First-principles data

monoclinic Rb₃SiTe₃ in C2/m
functional: diffusion Monte Carlo on cohesion (with LDA's fixed nodes, against r²SCAN)
DMC correction to the cohesive energy: 0.12 eV atom⁻¹

ZrAs2Se5 in P-1
functional: the learned potential PET-MAD, at its own relaxed structure and not DFT's
MLIP-relaxed volume: 27.96 Å3/atom
ML-potential energy of formation for structures optimised with the same potential: -0.673 eV atom⁻¹
energy relative to competing phases from a machine-learning potential at its own optimized geometries: 9 meV/atom

monoclinic CaAg₂HfO₄ in C2/m
functional: DFT (r2SCAN)
volume: 15.4 Å3/atom

monoclinic nickel(II) thiocyanate in C2/m
functional: r²SCAN+rVV10
compression modulus: 30 GPa
lab value: bulk modulus 17 GPa (295 K, synchrotron powder XRD to 4 kbar)